{"formula": "Ge3N4", "sg": "P31c", "xc": "r2SCAN+D3(BJ)", "remark": "doubtful: it includes the strain energy of another functional's geometry", "E_form [eV atom⁻¹]": -0.21, "measured": "Ge3N4 (phase not stated): formation enthalpy = -65.27 kJ/mol (298 K)"}
{"formula": "BaPbV2Se6", "sg": "P-6m2, no. 187", "xc": "PW91", "remark": "doubtful: it includes the strain energy of another functional's geometry", "E_mix (ref. BaVSe3 and PbVSe3, both P63/mmc) [meV/atom]": 4.349}
{"formula": "ordered In0.5Ga0.5P(11-20) surface", "sg": "P3m1, no. 156", "case": "6.0 Å thick", "xc": "PET-OMat-S (machine-learned potential)", "surface energy per unit area [J m-2]": 0.57}
{"formula": "chalcopyrite cadmium tin arsenide", "xc": "r²SCAN", "cell parameter a [angstrom]": 6.146, "lattice parameter c [angstrom]": 12.03, "density ρ [g/cm3]": 5.569, "average nearest-neighbor distance ⟨d_NN⟩ [angstrom]": 2.634, "shortest interatomic distance [angstrom]": 2.626, "measured": "a = 6.089, c = 11.925 Å (chalcopyrite, 298 K), density = 5.72 g/cm³ (chalcopyrite)"}
{"formula": "3R-NbS2", "sg": "R3m", "case": "sheet, 1 layer", "xc": "LDA", "work function φ [eV]": 6.33}
{"formula": "Sn3Se2Te", "sg": "P-3m1", "case": "Sb substituting for Te, 1 in 4", "xc": "GGA-PBEsol", "cell parameter a [angstrom]": 4.240, "lattice parameter c [angstrom]": 10.60, "doped-site bond distance d_avg, averaged over the 6 nearest neighbours [angstrom]": 3.044, "ΔV/V (per-atom volumes) [%]": -0.842}
{"formula": "ordered SrHf0.5Zr0.5N2(010) surface", "sg": "C2/m, no. 12", "case": "8.3 Å thick", "xc": "GGA-PBEsol", "ionisation energy [eV]": 2.58}
{"formula": "ordered Hf0.5Ti0.5O2", "sg": "P-421m, no. 113", "xc": "LDA", "mean atomic volume [Å³ per atom]": 11.0}
{"formula": "ordered Si0.125Ge0.875", "sg": "P-43m, no. 215", "xc": "GFN1-xTB (tight binding)", "shear modulus (VRH average) [GPa]": 34.87, "Young's modulus E in the Hill approximation [GPa]": 89.85, "enthalpy of mixing ΔH_mix with respect to pure Fd-3m silicon and Fd-3m germanium [meV/atom]": -19.02, "VRH Poisson's ratio": 0.288, "Vickers hardness predicted by an empirical model [GPa]": 5.266, "v_L (polycrystal) [km s⁻¹]": 5.027}
{"formula": "fcc ruthenium(001) surface", "case": "20.7 Å thick", "xc": "PET-OMAD-S (machine-learned potential)", "surface energy per unit area [J m-2]": 3.26}
{"formula": "cadmium telluride(110) surface", "case": "9.3 Å thick", "xc": "vdW-DF-C09", "ionisation energy [eV]": 5.26, "measured": "ionisation energy = 5.78 eV ((110) face)"}
{"formula": "CaC2-type lutetium dicarbide(100) surface", "case": "7.0 Å thick", "xc": "r²SCAN", "calculated band gap [eV]": 0.00, "measured": "bulk LuC2 (I4/mmm): band gap = 0 eV (a metal, no gap)"}
{"formula": "ordered K0.5Na1.5Te", "sg": "P-4m2, no. 115", "xc": "LDA", "mean atomic volume [Å³ per atom]": 33.0}
{"formula": "CoCuAl2", "sg": "P4/mmm", "xc": "GGA-PBEsol", "cell parameter a [angstrom]": 2.855, "lattice parameter c [angstrom]": 5.956, "density ρ [g/cm3]": 6.034, "average nearest-neighbor distance ⟨d_NN⟩ [angstrom]": 2.482, "shortest interatomic distance [angstrom]": 2.455}
{"formula": "příbramite (copper antimony diselenide)", "case": "(010) surface plane, 8.1 Å thick", "xc": "r²SCAN", "electron affinity (EA) [eV]": 4.55, "measured": "CuSbSe2 (Pnma): electron affinity = 3.84 eV (hydrazine solution-processed film, from valence band edge plus gap)"}
{"formula": "SnSi2", "sg": "P3m1", "case": "neutral Si vacancy (next to 1 Si and 3 Sn), 24-atom cell, Sn-rich", "xc": "PET-MAD-S 1.6 (machine-learned potential)", "formation energy [eV]": 2.11}